Simulation summary

* copper germanium sulphide (Imm2, orthorhombic), -1.5% uniaxial deformation along [010]: MACE-MPA-0 (machine-learned potential) lowest zone-center optical phonon frequency (negative if imaginary) 70.30 cm⁻¹
* aluminium, -2.4% uniaxial deformation along [111]: PBEsol+D3 density of states N(E) averaged over approximately E$_F$ ± 0.2 eV 0.374 states/eV per atom, mean Fermi velocity ⟨v$_F$⟩ 14.86 10⁵ m/s, direction-averaged ω$_p$ 12.40 eV, Drude ħω_p (ab-plane component) 12.56 eV, Drude plasma energy ħω_p along the c axis 12.07 eV, ⟨ρλ⟩ (orientational average) 5.041 10⁻¹⁶ Ω m²; vs lab value: unstrained Al (Fm-3m): plasma energy = 15.2 eV (from fit of measured dielectric function to free-electron model, optical), plasma energy = 14.8 eV, product of resistivity and mean free path = 7.6 10⁻¹⁶ Ω m² (single crystal, by Fuchs' model, residual resistivity against thickness)